Calculated properties

| formula | space group | case | functional | remark | result | experimental value |
|---|---|---|---|---|---|---|
| LuTaO4 | Pc | - | r2SCAN+rVV10 | - | cell volume per atom 12 Å3/atom | LuTaO4 (P2/c): volume = 11.92 Å³/atom (diffraction) |
| rhombohedral ScAlO3 (scandium orthoaluminate) | R-3c | - | revPBE+D3(BJ) | - | cell volume per atom 9 Å3/atom | ScAlO3 (Pnma): volume = 9.30 Å³/atom (diffraction) |
| WTe2 (tungsten(IV) telluride) | - | freestanding sheet | PET-OMat-S (machine-learned potential) | without LO-TO splitting | highest phonon wavenumber at q = 0 (without LO–TO splitting) 242 cm^-1 | - |
| trigonal PtSn2S5Se | P3m1 | under uniaxial strain of -1% in the [0001] direction | LDA | doubtful: it includes the strain energy of another functional's geometry | energy difference ΔE with respect to the unstrained lattice -1.128 meV per atom | - |
| cubic SrB6 (strontium boride) | Pm-3m | under uniaxial strain of -1.6% in the [110] direction | vdW-DF-C09 | - | cell volume per atom 11 Å3/atom | - |
| hexagonal PtMn3 | P63/mmc | under uniaxial strain of +4.5% in the [1-100] direction | PBE | - | DOS at the Fermi level 0.521 states/eV per atom | - |
| cubic perovskite silver metaniobate | - | - | HSE06@PBE | - | calculated bandgap 3.4 eV | AgNbO3 (perovskite): band gap = 2.8 eV |
| rhombohedral AgInSe2 (AISe) | R3m | - | PBEsol | - | near-Fermi-level density of states (DOS, window half-width ≈ 0.2 eV) 0.177 states/eV per atom; mean magnitude of the group velocity on the Fermi surface 2.932 10⁵ m/s; energy relative to the I-42d phase 65.16 meV per atom | - |